Within r2SCAN+rVV10, Bi24TiSb7Te48 (Cm) is found to have a modulus of rigidity of 7 GPa and a tensile modulus of 20 GPa.

a tetragonal Zr₂BN(110) slab (#123) was studied in r2SCAN, where its surface energy σ equals 1.6 J/m².

As measured, LiNbO3 (R3c) has a smallest direct gap of 4.12 eV (optical absorption) and an optical gap of 3.9 eV (single crystal, 298 K, approximate, absorption edge near 320 nm, undoped, unreduced). ilmenite-type LiNbO3 (R-3) was studied in HSE06, where its computed direct gap Eg^dir equals 5.50 eV and its computed SOC-corrected band gap equals 5.50 eV.

Within r2SCAN+rVV10, AgCdGaTe3 (I-42d) is found to have a D_calc of 5.90 g/cm3, an energy relative to the most stable decomposition products of 10 meV atom⁻¹ and a cohesion energy of 2.87 eV/atom.

Within r2SCAN+U, monoclinic nickel oxyhydroxide (#8) is found to have a volume per atom of 8 Å³/atom.

Within r2SCAN, Ag8InAl7Te16 (I-4) is found to have a Debye average elastic wave velocity (vm) of 1.98 km s⁻¹, a maximum sound velocity over all directions of 3.80 km s⁻¹, a minimum sound velocity over all directions of 1.38 km s⁻¹, a longitudinal acoustic impedance of the polycrystalline aggregate of 19.2 MRayl and a Cahill–Watson–Pohl κL,min at T = 300 K of 0.39 W m⁻¹ K⁻¹.

MgB9N (R-3m) was studied in DD-r2SCANH, where its energy by which the lowest direct gap exceeds the band gap with the DD-r2SCANH functional equals 0.04 eV.

The neutral O vacancy in orthorhombic NdCu₂Mn₅O₁₂ (#71) was studied in r2SCAN with the RPA's correction, where its oxygen vacancy energy E_vac with the random-phase approximation (RPA) correction equals 2.76 eV.

Within r2SCAN+rVV10, Cr2UO6 (P-31m) is found to have a modulus of rigidity of 87 GPa and a tensile modulus of 231 GPa.

an orthorhombic YNi₄Si(221) slab (#65) (spin polarisation off) was studied in r2SCAN, where its WF equals 4.0 eV.

an orthorhombic Sr₃Pd₄Sb₄(114) slab (#71) was studied in r2SCAN, where its WF equals 3.9 eV.

triclinic Li₁₂Pa₃IrSe₁₆ (#1) was studied in HSE06, where its computed E_gap equals 0.5 eV.

orthorhombic CoIr₂ (#71) was studied in r2SCAN (remark: the magnetic order is undecided), where its highest magnetic moment on any atom equals 1.77 μ_B, its Js equals 0.48 T, its absolute DOS spin polarization at EF equals 1 % and its lowest energy among non-FM spin configurations, referenced to FM equals 0.0 meV per magnetic atom.

In experiments on SrCeO3 (Pnma), the formation enthalpy is -3.497 eV/atom (298.15 K, solution calorimetry in HCl + KI). SrCeO3 (Pnma) (no spin) was studied in r2SCAN, where its formation energy from the elements equals -3.4 eV/atom.

Within r2SCAN, orthorhombic Ti₃Al₇ (#65) is found to have a γ (most stable face and termination) of 1.37 J/m² and a Φ (lowest-energy face, lowest-energy termination) of 4.39 eV.

F-site As in PdF2-type magnesium fluoride was studied in the study of a defect (r2SCAN, along one configuration coordinate), where its full width at half-maximum (FWHM) of the defect-related PL band at 300 K equals 0.98 eV and its defect electron-phonon coupling strength (Huang-Rhys S) equals 74.7.

He at an interstitial site in monoclinic Hf₃C₂O (#12) was studied in r2SCAN, where its difference in total cell magnetic moment (with minus without one interstitial He atom) equals 0.00 μ_B.

hexagonal KPt₅ (#191) was studied in r2SCAN, where its net magnetic moment μ equals 0.0 μ_B/atom.

trigonal ScHf₂N₃ (#164) was studied in r2SCAN, for its lowest face, where its specific surface energy equals 1.64 J/m² and its Φ equals 1.93 eV.

monoclinic ScTi₂N₂ (#12) was studied in r2SCAN, where its D_calc equals 4.64 g/cm3, its energy relative to the most stable decomposition products equals 119 meV atom⁻¹, its cohesion energy equals 6.21 eV/atom and its Fermi-level density of states equals 0.37 per eV per atom.

Within r2SCAN, a double perovskite calcium orthotellurate(10-2) slab is found to have a VBM depth below vacuum of 4.9 eV.

Within r2SCANh, orthorhombic PtGeSe (#29) is found to have a formation energy from the elements of -0.7 eV/atom.

Within r2SCAN, orthorhombic MgP₂ (#33) is found to have a volume per atom of 23 Å³/atom.

The (100) surface of SrCaTi2O6 (Pmc21) was studied in r2SCAN, where its surface energy σ equals 1.2 J/m².